First-principles data

Ca$_{3}$Ga$_{5}$Si$_{5}$Sr$_{2}$ [P$\bar{6}$m2, no. 187] by r2SCAN+rVV10 => spin polarisation of the current, negative for the minority spin 0.0 %, root-mean-square Fermi velocity 5.08 10⁵ m/s, lowest plasma frequency of any direction 2.37 eV, resistivity times mean free path 21.9 10⁻¹⁶ Ω m², resistivity times mean free path, along the best axis 17.8 10⁻¹⁶ Ω m², resistivity times mean free path, along the worst axis 40.5 10⁻¹⁶ Ω m²
HgS$_{3}$Sb [P$\bar{1}$, no. 2] by r2SCAN meta-GGA => electronic permittivity 9.34
AsNb$_{3}$Se$_{3}$ [P6$_{3}$/m, no. 176] by r2SCAN meta-GGA => volume 21.8 Å³/atom
In$_{4}$N$_{4}$Sc$_{5}$Zr$_{3}$ [P3m1, no. 156] by r2SCAN meta-GGA => spin polarisation of the current, negative for the minority spin 0.0 %, lowest plasma frequency of any direction 0.50 eV, highest plasma frequency of any direction 4.53 eV, resistivity times mean free path 19.8 10⁻¹⁶ Ω m², resistivity times mean free path, along the best axis 13.3 10⁻¹⁶ Ω m², resistivity times mean free path, along the worst axis 938.4 10⁻¹⁶ Ω m²
PbTeTh [I4/mmm, no. 139] by DFT (PBEsol) => volume 29.6 Å³/atom
Al$_{2}$Mn$_{3}$Th [Cmmm, no. 65] by r2SCAN meta-GGA => net magnetic moment 0.57 μB/atom
BiTl$_{2}$ [P$\bar{6}$2m, no. 189] by r2SCAN with the coupling to phonons => Sommerfeld coefficient γ in r2SCAN 5.10 mJ/(mol K²)
BiIS [Pmmn, no. 59] by r2SCAN meta-GGA => mean electron effective mass 0.24 m_e
Cl$_{2}$GeY$_{2}$ [P$\bar{3}$m1, no. 164] by r2SCAN+rVV10 => volume 26.2 Å³/atom
thortveitite-type In2Ge2O7 [C2/m] by HSE06 hybrid DFT => calculated band gap 3.86 eV; vs measured: band gap 4.43 eV
CaIn$_{2}$Pd$_{3}$ [P6mm, no. 183] by r2SCAN meta-GGA => resistivity at 300 K of a square wire 8 nm wide in r2SCAN 10.1 μΩ cm
BiTe$_{2}$ [P$\bar{3}$m1, no. 164] by r2SCAN meta-GGA => formation energy -0.09 eV/atom
O$_{4}$PtTi [I4$_{1}$md, no. 109] by r2SCAN meta-GGA => electronic permittivity by r2SCAN 8.39
Au$_{3}$CsGe [P4mm, no. 99] by r2SCAN with spin-orbit coupling => mean spin splitting at the Fermi level in r2SCAN 116 meV
CdZnOF2 [C2] by rev-vdW-DF2 => density 5.83 g/cm³
Co$_{3}$LiO$_{5}$ [Cm, no. 8] by r2SCAN+U => volume 8.7 Å³/atom
Li4(CN2)F2 [R-3m] by HSE06 hybrid DFT => net magnetic moment 0.00 μB/atom
CaLaSi$_{4}$Tc$_{4}$ [P4/mmm, no. 123] by r2SCAN meta-GGA => density 6.34 g/cm³, energy above competing phases 25 meV/atom, cohesive energy 5.53 eV/atom, states at Fermi level 0.70 per eV per atom
BeF$_{3}$Na [P$\bar{1}$, no. 2] by r2SCAN+rVV10 => volume 11.6 Å³/atom
Tl3(TeO3)F [R3] by r2SCAN+rVV10 => density 8.12 g/cm³, energy above competing phases 16 meV/atom, cohesive energy 3.60 eV/atom
ISb$_{2}$Se [P$\bar{3}$m1, no. 164] by r2SCAN with spin-orbit coupling => inversion energy by r2SCAN (negative if inverted) -0.21 eV
BaH$_{2}$N$_{2}$Ra [P4mm, no. 99] by r2SCAN meta-GGA => formation energy -0.67 eV/atom
PtO [P42/mmc] by HSE06 hybrid DFT => volume 12.7 Å³/atom; vs measured: volume 12.34 Å³/atom (diffraction)
RbCd4As3 [P4/mmm] by r2SCAN meta-GGA => calculated band gap 0.46 eV